Computed values

We ran MVS on the (111) facet of AuCu3-type YbTl₃ (film 8.2 angstroms in thickness) and found that its work function Φ is 3.62 eV. We ran PET-OMAD-S (machine-learned potential) on a neutral gallium-site vacancy (site 2 of 3) in Ca₅Ga₃ (No. 69) (Ga-rich environment, 32 atoms per supercell) and found that its formation enthalpy is 1.19 eV. We ran BLYP on the (0001) facet of Nb₂Co₃Zn₂ (No. 166) (film 12.6 angstroms in thickness) and found that its net spin moment is 0.09 μ_B/atom. Experimentally, LiTaO3 (R3c) has a band gap of 4.53 eV (powder, diffuse reflectance). When ferroelectric LiTaO3 (R3c) is calculated with RS-DDH, the theoretical widest band gap in the vicinity of the Fermi level is 5.580 eV and the theoretical highest occupied to lowest unoccupied eigenvalue gap is 5.580 eV. When a neutral indium-site vacancy in ZrIn₆ (No. 225) (In-rich environment, 28 atoms per supercell) is calculated with HSE06 hybrid DFT (remark: doubtful: it includes the strain energy of another functional's geometry), the formation enthalpy is -0.02 eV. When Cs5CuSb2 (R-3m) is calculated with DFT (PBEsol), the theoretical widest band gap in the vicinity of the Fermi level is 0.922 eV and the theoretical highest occupied to lowest unoccupied eigenvalue gap is 0.922 eV. When Te substituting for Ga (3-fold site) in FeGa3 (P42/mnm) (1 in 24) is calculated with PBEsol+DMFT, the largest long-lived d-shell local moment in the paramagnetic state is 0.256 μB and the largest instantaneous d-shell moment m_inst is 1.669 μB. We ran EAM (force field) on TiNi₂Cu (No. 59) and found that its cell volume per atom is 12.6 Å³/atom. We ran r2SCAN+D3(BJ)-ATM on the (112̄0) facet of TiNbMo₄Ru₂ (No. 166) (film 6.6 angstroms in thickness) and found that its work function Φ is 4.59 eV. We ran HSE06 hybrid DFT on a substitutional lithium impurity at the silver site (site 2 of 2) in KAgCdSe₂ (No. 2) (1 of 6 replaced) (remark: doubtful: it includes the strain energy of another functional's geometry) and found that its ΔE_sub is -1.32 eV. When ZrWMoN₂ (No. 9) is calculated with r2SCAN meta-GGA, the minimum atomic pair distance r_min is 2.069 Å. When a thin (101)-oriented layer of Ru₂PtAl₃ (≈11-Å-thick layer, film plane {310} in the underlying cubic frame, outermost Al exchanged for Cu) is calculated with r2SCAN meta-GGA, the theoretical band gap is 0.00 eV. We ran DFT-LDA on a sheet of CdBr2 (P63mc) (2 layers) and found that its VBM depth below vacuum is 7.40 eV. We ran Stillinger-Weber (force field) on ordered Zn₀.₇₅Hg₀.₂₅S₀.₅Se₀.₅ (No. 5) and found that its S-wave velocity of the polycrystalline material is 2.327 km s⁻¹ and its elastic Debye temperature θD is 274.4 K. We ran DFT (PBEsol) on the (11-20) surface of La2SbSe (R-3m) (8.9 Å film) and found that its work function Φ is 3.19 eV. We ran HSE06 hybrid DFT on the (100) facet of KNaCdSnS₄ (No. 82) (film 7.0 angstroms in thickness) and found that its surface energy per unit area is 0.28 J m⁻². We ran r2SCAN+D3(BJ) on Sb substituting for Pt (site 1 of 2) in TiPt3Te8 (P-3m1) (1 in 12) and found that its DOS within ~0.4 eV of EF is 0.433 states/eV per atom. When the (110) facet of Ti₃Se (No. 82) (film 14.2 angstroms in thickness) is calculated with BEEF-vdW, the work function Φ is 3.47 eV. When a substitutional phosphorus impurity at the selenium site (5-fold site) in SrLuCuSe₃ (No. 63) (1 of 18 replaced) is calculated with MACE-MPA-0 (machine-learned potential), the ΔE_sub is 1.17 eV. When the (101̄0) facet of Nb₂IrCo₃ (No. 194) (film 12.3 angstroms in thickness) is calculated with r2SCAN meta-GGA, the DOS within ~0.2 eV of EF is 1.177 states/eV per atom. When the (110) surface of Heusler YCu2In (Fm-3m) (9.2 Å film) is calculated with DFT-LDA (remark: doubtful: the cells may differ in a second way, such as a distortion that only some of them made, so their differences needn't come from the stated change), the work function Φ is 3.70 eV. We ran PBEsol+DMFT on Mn3N (P-6m2) and found that its largest long-lived d-shell local moment in the paramagnetic state is 0.354 μB, its largest instantaneous d-shell moment m_inst is 2.130 μB and its effective mass enhancement is 1.479. We ran r2SCAN+rVV10 on Rb3RhH6 (Fm-3m) and found that its electron band mass is 0.55 m_e. We ran WC on a thin (0001)-oriented layer of Ir (approx. thickness 13 Å, Pd instead of the outermost Ir) and found that its DOS within ~0.2 eV of EF is 1.334 states/eV per atom.